* TiO2 (titanium(IV) oxide) (P42/nmc), at the lattice parameters of HfO2: HSE06 computed smallest direct gap 3.604 eV [lab value: unstrained TiO2 (anatase, I41/amd): smallest direct gap 3.5 eV]
* PbAu2 (Fd-3m), biaxial ε∥ = -1%, (001) plane: PBEsol volume 20.8 Å³ per atom [lab value: unstrained PbAu2 (Fd-3m): volume 20.75 Å³/atom (diffraction)]
* ZrSn4S8Se2 (P3m1): optB88-vdW (remark: doubtful: it includes the strain energy of another functional's geometry) formation energy -0.67 eV per atom
* V2SiN2S2 (P-6m2), biaxial ε∥ = -2.4%, (0001) plane: PBE strain normal to the (0001) plane 0.928 %
* potarite (HgPd) (P4/mmm): optB88-vdW density of states within about 0.2 eV of the Fermi level 0.256 states/eV per atom, mean Fermi velocity 9.943 10⁵ m/s, Drude plasma energy (mean over directions) 6.758 eV, Drude plasma energy (in the basal plane) 6.004 eV, Drude plasma energy (along c) 8.057 eV, resistivity times mean free path, ρλ (mean over directions) 12.25 10⁻¹⁶ Ω m²
* SnGeF8 (C2/m): PBE+D3(BJ) mean electron effective mass 0.65 electron masses
* PbLi2Si (P63/mmc), at a pressure of 1 GPa: PBEsol lattice constant a 4.808 Å, lattice constant c 8.418 Å, density 4.911 g/cm³, mean distance to the nearest neighbour 2.762 Å, shortest distance from Si to its first shell of neighbours 2.776 Å, longest distance from Si to its first shell of neighbours 3.097 Å
* ZnNi (R-3m), at the lattice parameters of CuZn: PBE net magnetic moment 0.00 μB per atom
* Sn2CaBaO6 (P4/mmm): r²SCAN formation energy -2.39 eV per atom
* tetragonal lead(II) titanate, biaxial ε∥ = -1%, (110) plane: PET-OMat-S (machine-learned potential) (remark: doubtful: it relaxed to a cell whose proportions differ from the given one's by over 8%) volume 13.8 Å³ per atom [lab value: unstrained PbTiO3 (P4mm): volume 12.62 Å³/atom (298 K, diffraction)]
* HfSiO4 (hafnium(IV) silicate) (F-43m), biaxial ε∥ = -1%, (111) plane: PBE static dielectric constant 3.9 [lab value: unstrained HfSiO4 (I41/amd): static permittivity 9.71 (powder, LCR meter at 1 MHz)]
* PdBa2O3 (Immm): rVV10 density of states within about 0.2 eV of the Fermi level 0.128 states/eV per atom